{"compound": "SnPbZrTiO6", "space_group": "Imm2, orthorhombic", "system": "biaxially strained by -1.2% in the (001) plane", "method": "PET-OMAD-S (machine-learned potential)", "cell volume per atom [Å³/atom]": 13.3}
{"compound": "NiSi2", "space_group": "I4/mmm, tetragonal", "method": "GFN1-xTB (tight binding)", "remark": "doubtful: it relaxed to a cell whose proportions differ from the given one's by over 8%", "cell volume per atom [Å³/atom]": 15.3, "experimental value": "NiSi2 (Fm-3m): volume 13.17 Å³/atom (diffraction)"}
{"compound": "PbSi4CGe4", "space_group": "R3m, rhombohedral", "method": "PET-MAD-S 1.6 (machine-learned potential)", "cell volume per atom [Å³/atom]": 21.0}
{"compound": "Ba3Zr2S4Te3", "space_group": "I4mm, tetragonal", "system": "at a pressure of 4 GPa", "method": "PET-OMAD-S (machine-learned potential)", "cell volume per atom [Å³/atom]": 28.4}